At the r²SCAN level, RaAg₂ (I4₁/amd) shows a density ρ of 7.67 g cm⁻³, an energy above the convex hull of competing phases of 10 meV/atom, a cohesive energy E_c of 2.62 eV atom⁻¹ and a DOS at the Fermi level of 0.44 per eV per atom.

At the a calculation of effective masses (r²SCAN on HSE06's structure, without spin-orbit coupling) level, wolframite InTaO4 (P2/c) shows a lowest hole effective mass in any crystal direction of 2.50 m_e, a maximum eigenvalue of the hole effective-mass tensor of 3.25 m_e, a vertical energy spacing from the valence band edge to the next band below of 0.26 eV, a minimum energy separation to the next conduction band for states near the CBM of 0.13 eV and a smallest separation ΔE_min to the next band for near-edge hole states of 0.02 eV.

According to r²SCAN+rVV10, lead monosulfide (Pnma) has a net magnetization of 0.00 μB per atom.

At the r²SCAN+rVV10 level, CsPbPSe4 (Pnma) shows a net magnetization of 0.00 μB per atom.

At the r²SCAN+rVV10 level, BaCuP (I41md) shows a density ρ of 5.63 g cm⁻³, an energy above the convex hull of competing phases of 50 meV/atom and a cohesive energy E_c of 4.15 eV atom⁻¹.

At the r²SCAN level, Ba₃Ti₃O₆(BO₃)₂ (P-62m) shows a high-frequency dielectric constant ε_∞ (r2SCAN) of 4.59.

According to r²SCAN, rock-salt NbC (Fm-3m) has a phonon-limited resistivity at room temperature along the most conductive direction (r2SCAN) of 23.32 μΩ·cm, a r2SCAN electrical resistivity anisotropy ratio (max/min) of 1, a ρ_ph(77 K) from Ziman's formula with r2SCAN of 3.00 μΩ·cm, a phonon-limited (1/ρ)(dρ/dT) at room temperature from r2SCAN of 0.40 % per K, a r2SCAN Drude scattering time τ at room temperature of 3.6 fs and a Drude plasma frequency calculated with r2SCAN of 7.66 eV.

At the r²SCAN level, Sn₂SbTe₂ (Immm) shows a formation enthalpy of -0.16 eV atom⁻¹.

According to isotropic Eliashberg theory in r²SCAN, Ti₂ZnAl (P4/mmm) has a T_c (iso. Eliashberg, r2SCAN) of 0.3 K.

According to r²SCAN, layered LiRhO2 (R-3m) has a formation enthalpy of -1.43 eV atom⁻¹.

According to PBEsol, at 300 K with vibrations, WPdP₈ (P-31c) has a PBEsol volume at room temperature including vibrational effects of 15.19 A^3/atom.

At the GGA-PBEsol level, BaSr₂Au (R-3m) shows an electron-phonon-coupling-weighted log-average phonon energy of 5.0 meV and a λ_ep⟨(ħω)²⟩ of 16 meV².

According to PBEsol, fully quasi-harmonic, D022 NbAl3 (I4/mmm) has a direction-averaged CLTE (PBEsol, full QHA, T = 300 K) of 9.3 ppm/K.

According to the Bethe-Salpeter equation (on r²SCAN's bands), Ba₂SnBrF₅ (P4mm) has a lowest singlet exciton binding energy from the Bethe–Salpeter equation of 1.336 eV, an energy of the first bright exciton relative to the lowest singlet exciton of 0.000 meV, a total oscillator strength f_tot of the first bright exciton of 7.87 per nm³, a first bright exciton's oscillator strength in its most strongly absorbed polarisation of 11.8 per nm³ and a singlet–triplet exchange splitting of the lowest exciton of 995.0 meV.

According to r²SCAN, HfAs (Fm-3m) has a phonon-limited resistivity at room temperature along the most conductive direction (r2SCAN) of 44.01 μΩ·cm, a r2SCAN electrical resistivity anisotropy ratio (max/min) of 1, a ρ_ph(77 K) from Ziman's formula with r2SCAN of 10.01 μΩ·cm, a phonon-limited (1/ρ)(dρ/dT) at room temperature from r2SCAN of 0.34 % per K, a r2SCAN Drude scattering time τ at room temperature of 2.5 fs and a Drude plasma frequency calculated with r2SCAN of 6.64 eV.

According to r²SCAN, magnesium orthostannate (Cmmm) has a vertical energy spacing from the valence band edge to the next band below of 0.96 eV, a minimum energy separation to the next conduction band for states near the CBM of 3.48 eV and a smallest separation ΔE_min to the next band for near-edge hole states of 0.24 eV.

According to a constant relaxation time in r²SCAN with spin-orbit coupling, marcasite-type iron diphosphide (Pnnm) (temperature: 600) has an intrinsic (undoped) thermoelectric power at 600 K of -232 μV K⁻¹.

According to r²SCAN, BaBi₂Sb (P4₂/mmc) has a volume per atom of 36.5 A^3/atom.

Experiment gives NiTiO3 (R-3) a volume of 10.08 Å³/atom (diffraction). According to r²SCAN+U, ilmenite-type nickel titanium trioxide has a volume per atom of 10.1 A^3/atom.

According to the Bethe-Salpeter equation (on r²SCAN's bands, from G0W0's gap), sodium monoxide (P4₂/mnm) (gap: G0W0) has a calculated excitation energy of the lowest bright exciton (using the G0W0 quasiparticle gap) of 2.57 eV.

At the r²SCAN level, Zn(SCN)2 (Fdd2) shows a high-frequency dielectric constant ε_∞ (r2SCAN) of 2.38.

According to r²SCAN, SbAsF₆ (Pm) has a net magnetization of 0.00 μB per atom.

According to r²SCAN, KCd2 (Imma) has a net magnetization of 0.00 μB per atom.

According to G0W0@r²SCAN (with r²SCAN's spin-orbit coupling added), BaCdO₂ (R-3m) has a calculated direct bandgap E_g,dir (G0W0 with SOC) of 4.49 eV and a calculated energy of the minimum direct gap above E_g in G₀W₀ with SO coupling of 0.60 eV.

According to r²SCAN+rVV10, Be(N₃)Cl (C2/m) (remark: without LO-TO splitting) has a highest phonon wavenumber at q = 0 (without LO–TO splitting) of 2279 1/cm.

At the DFT-LDA level, Ca₂MgCd (P4/mmm) (compare: mixture) shows a DFT-LDA bandgap E_g of 0.00 eV.

In the lab, Li2ZnGeS4 (Pc) shows a volume of 19.84 Å³/atom (296 K, diffraction). According to HSE, Li₂ZnGeS₄ (Pmn2₁) has a volume per atom of 20.0 A^3/atom.

According to r²SCAN+rVV10, Pd5CdAs (P4/mmm) has a photon-energy span of the hyperbolic band of 0.00 eV, a C* (CIE L*C*h) of 6, a CIELAB lightness of 81, an a* (CIE 1976 L*a*b*) of 0.00, a b* (yellowness/blueness) of 6 and a plasma energy (minimum over polarisation directions) of 3.91 eV.

At the r²SCAN+rVV10 level, Hf₃AlN (Cmcm) shows an integrated solar absorptance A_sol of an optically flat surface of 48 %, a plasmonic quality factor −ε_1/ε_2 at 633 nm of 0.00, a R at 633 nm of 49 %, a light transmittance τ_v of a layer of thickness 10 nm under daylight illumination of 26 %, a difference in %R between polarizations (λ = 633 nm) of 8 points and a principal plasma energy ratio ħω_p,mid/ħω_p,max of 0.59.

According to Boltzmann equation in PET-MAD, on a structure that the potential relaxed and DFT didn't, ThCu₂P₂ (P-3m1) (temperature: 300) has a relative weight of the Wigner coherence term in κ_lat at room temperature (BTE with an ML interatomic potential) of 3 %, a relative contribution of four-phonon processes to the scattering of heat-carrying modes at room temperature, from the Boltzmann transport equation with a machine-learned potential of 20 % and a cutoff MFP giving half of the total lattice thermal conductivity at room temperature by the BTE with a machine-learned force field of 19.7 nm.

According to GGA-PBEsol, SrAuZn (P-6m2) (wavelength: 633, thickness: 10) has a plasma energy (minimum over polarisation directions) of 4.20 eV, a spectral width of the transparent region above the lowest plasmon frequency of 0.00 eV, a R at 633 nm of 55 %, a plasmonic quality factor −ε_1/ε_2 at 633 nm of 0.67, a CIELAB lightness of 81 and an a* (CIE 1976 L*a*b*) of -1.

According to r²SCAN, cesium metatantalate (R3m) has a formation enthalpy of -2.65 eV atom⁻¹.